DFT results

Mg₃TiIn₈Sn₄As₁₆ (space group I4̄m2, no. 119) was studied in HSE06 hybrid DFT, where its calculated band-gap energy equals 0.50 eV.
AlSiPo (space group R3̄m, no. 166) was studied in HSE06 hybrid DFT, where its calculated band-gap energy equals 1.43 eV.
Within HSE06 hybrid DFT, BaMnGaF7 (space group C2/c) is found to have a calculated band-gap energy of 5.21 eV.
Within HSE06 hybrid DFT, Sr2La8ZrSi5O26 (space group P1) is found to have a calculated band-gap energy of 5.90 eV.
Within r2SCAN+rVV10, Cs₂UO₄ (space group I4/mmm, no. 139) is found to have a calculated band-gap energy of 2.05 eV.
In the lab, NiMoO4 (P2/c) shows a band gap of 1.7 eV (polycrystal, 295 K, optical reflectance edge). wolframite-type NiMoO₄ was studied in HSE06 hybrid DFT, where its calculated band-gap energy equals 3.46 eV.
Ba₁₂PtAu₆ (space group R3̄, no. 148) was studied in r2SCAN meta-GGA, where its calculated band-gap energy equals 0.00 eV.
Within r2SCAN meta-GGA, Sc5SbSe4 (space group R-3m) is found to have a calculated band-gap energy of 0.00 eV.